First-principles data

Within DFT (r2SCAN), coesite (silica) (+1% biaxial strain in the (010) plane) is found to have an a of 7.220 Å, a unit-cell edge length b of 12.34 Å, a unit-cell edge length c of 7.205 Å, a density ρ of 2.859 g/cc, a nearest-neighbor distance averaged over all atoms of 1.614 Å and a d_min(Si–first shell) of 1.603 Å. Measurements on SiO2 (moganite, monoclinic I2/a, C2/c) find a = 8.711, b = 4.864, c = 10.714 Å (100 K, synchrotron X-ray powder diffraction, on the paper's own axes). Measurements on unstrained SiO2 (α tridymite, C2/c) find a density of 2270 kg/m³.